compound  space group  case  theory  result  expt.
SnH4  I-43m  -  GLLB-SC  computed minimum direct band gap 9.586 eV  -
As$_{2}$PdSrZn  I$\bar{4}$m2  -  r2SCAN meta-GGA  unit-cell parameter a 4.160 Å; c 11.92 Å; density 6.591 g/cm^3; avg. NN distance r$_{NN}$ 2.710 Å  -
B20 PtAl  P213  -2.4% uniaxial strain along [001]  HSE06 hybrid DFT  computed bandgap energy 0.00 eV  unstrained PtAl (cubic chiral B20 (FeSi type), P213): band gap = 0 eV (metallic, no gap)
BrFPb  -  sheet  HSE06 hybrid DFT  computed bandgap energy 4.06 eV  -
pyrite-type N$_{2}$Si  -  under biaxial strain of +2.4% in the (001) plane, other dimensions fixed  r2SCAN meta-GGA  electron band mass 0.60 mₑ  -
Sr2UZnO6  Fm-3m  -  DFT (PBEsol)  minimum optical phonon frequency ω$_{min}$ at the Γ point (imaginary modes negative) -177.2 1/cm  -
CdI2-type S$_{2}$Si  P$\bar{3}$m1  -  optB88-vdW  bulk modulus 49 GPa  -
BaO$_{8}$V$_{3}$  C2/m  -  r2SCAN meta-GGA  mean atomic volume 15.1 Å³ per atom  -